* 1T-CrTe$_2$: vdW-DF3-opt2 length of lattice vector a 3.795 Å, c 6.046 Å [expt.: a = 3.788, c = 6.103 Å (powder X-ray diffraction)]
* spinel ZnGa2O4 [Fd-3m]: r²SCAN, Reuss's bound at 300 K bulk modulus B 190 GPa [expt.: bulk modulus = 233 GPa (spinel)]
* heazlewoodite (Ni$_3$S$_2$): PET-OMATPES (a learned potential that was trained on r²SCAN), at its own relaxed structure and not DFT's average volume per atom 13.1 Å³ per atom [expt.: volume = 13.60 Å³/atom (diffraction)]
* Cs3As [P63cm]: revPBE+D3 length of lattice vector a 10.888 Å, c 11.256 Å [expt.: a = 10.783, c = 11.147 Å (single crystal, 293 K, single-crystal X-ray diffraction)]
* orthorhombic Cd$_2$SiO$_4$ [Fddd, no. 70]: PBE0 theoretical E$_{gap}$ 3.95 eV
* 9R-BaRuO3 [R-3m]: PBE0 theoretical lowest direct bandgap 1.76 eV
* orthorhombic BaZnF$_4$ [Cmc2$_1$, no. 36]: PBE+D3, Reuss's bound, as under hydrostatic pressure bulk modulus B 54 GPa
* B2 TiNi [Pm$\bar{3}$m, no. 221]: HSE E$_{form}$ -0.41 eV atom⁻¹ [expt.: formation enthalpy = -15.9 kcal/mol (CsCl type, 298 K)]